First-principles data

ZrHfN₂ (P4/mmm) by PET-MAD-S 1.6 (machine-learned potential) → V/N 11.9 Å³/atom
Pt₂SSe₃ (Cm) by r²SCAN+D3(BJ) → V/N 20.4 Å³/atom
SnSi₃CGe₃ (Cm) by PET-OMAD-S (machine-learned potential) → V/N 19.3 Å³/atom
Ag₃CsCl₄ (Pm3̄m) by MACE-MPA-0 (machine-learned potential) → V/N 27.7 Å³/atom
Cd₂MgCu₃P₄ (P4̄2m) by PBEsol → V/N 18.0 Å³/atom
Fe₄GeSi₃ (R3) by PBE → V/N 11.5 Å³/atom
GaAl₃Te₄ (I4̄2m) by r2SCAN → V/N 28.5 Å³/atom
AlCu (R3̄m) by PBEsol → V/N 13.3 Å³/atom [experimental value: AlCu (C2/m): volume = 14.03 Å³/atom (diffraction)]
Nb₂PdS₆ (C2/m) by rev-vdW-DF2 → V/N 19.3 Å³/atom
MnBi2Se2Te2 (R-3m) by SevenNet-l3i5+D3(BJ) (machine-learned potential) → V/N 28.0 Å³/atom
Cd₂Zr (I4/mmm) by PBEsol → V/N 20.5 Å³/atom
rocksalt titanium mononitride (Fm3̄m) by PBE → V/N 9.6 Å³/atom [experimental value: volume = 9.49 Å³/atom (diffraction)]
Ge₂Bi₂Se₂Te₃ (Cm) by PBEsol → V/N 29.4 Å³/atom
W₂NbTaS₂O₆ (Cm) by r2SCAN → V/N 13.2 Å³/atom
ZrHfCa₂Te₆ (P2₁/c) by PBEsol → V/N 29.7 Å³/atom
α-germanium by PBE → V/N 24.0 Å³/atom [experimental value: volume = 22.64 Å³/atom (298 K, diffraction)]